When NiFe (P4/mmm) is measured, the volume is 11.49 Å³/atom (diffraction).
Task: estimate the DFT-LDA result for L10 NiFe [P4/mmm].
Answer: average volume per atom 10.5 Å3/atom